DFT results

Mg3Zn2CdO6 in Pm was studied in GGA-PBEsol, where its volume per atom equals 12.5 Å^3/atom.
Experiment gives SrF2 (Fm-3m) a formation enthalpy of -1217 kJ/mol (298 K, experimental value from the JANAF tables). fluorite SrF2 in Fm-3m was studied in MS2 (remark: doubtful: it includes the strain energy of another functional's geometry), where its formation enthalpy equals -3.86 eV/atom.
Experimentally, unstrained HfO2 (phase not stated) has a band gap of 6.07 eV. tetragonal HfO2 (at a (001) biaxial strain of +3%) was studied in HSE06@PBE, where its calculated largest spacing between adjacent energy levels near the Fermi level equals 6.003 eV and its calculated gap between the highest occupied and lowest unoccupied levels equals 6.003 eV.
The (100) surface of TiTa2Nb2N5 in C2/m (10.4 Å film) was studied in GGA-PBE, where its electronic density of states near the Fermi level (within about 0.2 eV) equals 0.427 states/eV per atom.
Within revPBE, a Sb-for-Sn substitution (site 2 of 2) in AuCuSn8 in C222 (4.17% Sb-doped) is found to have an electronic density of states near the Fermi level (within about 0.4 eV) of 0.392 states/eV per atom.
Se substituting for C in Ti2HfCN2 in I4/mmm (1 in 5) was studied in GGA-PBEsol, where its substitution energy equals 3.44 eV.
Within GGA-PBEsol, the (1 1 0) surface plane of ordered Ge0.5Si0.5O2 in C2221 (15.2 Å slab) is found to have a calculated smallest valence-to-conduction band gap at the same k-point of 3.911 eV.
Within MACE-MPA-0+D3(BJ) (machine-learned potential), HfZrGeTiO8 in I-4 (remark: doubtful: the cell and its end members may not have kept one structure) is found to have an alloy formation enthalpy from the I-4 parent compounds HfZr2TiO8 and HfGe2TiO8 of 27.02 meV/atom.
Within GGA-PBE, P substituting for B (site 3 of 4) in Fe3CoB4 in Pm (25% P) is found to have a cell length a of 4.010 Å, a b lattice parameter of 3.174 Å, a lattice constant c of 5.411 Å, a mean distance between the dopant and its 2 nearest neighbours of 2.034 Å and a ΔV_atom/V_atom of 8.748 %.
Ge2BiSb3Te8 in P1 was studied in GGA-PBEsol, where its cell length a equals 4.303 Å, its b lattice parameter equals 7.333 Å and its lattice constant c equals 13.25 Å.
Within GGA-PBE, the (0 0 1) surface plane of GeTe in Pnma (6.4 Å slab) is found to have a specific surface energy of 0.30 J/m².
Experiment gives SiC (P63mc) a band gap of 3.33 eV (2H, indirect). 2H-SiC was studied in rSCAN, where its calculated largest spacing between adjacent energy levels near the Fermi level equals 2.698 eV and its calculated gap between the highest occupied and lowest unoccupied levels equals 2.698 eV.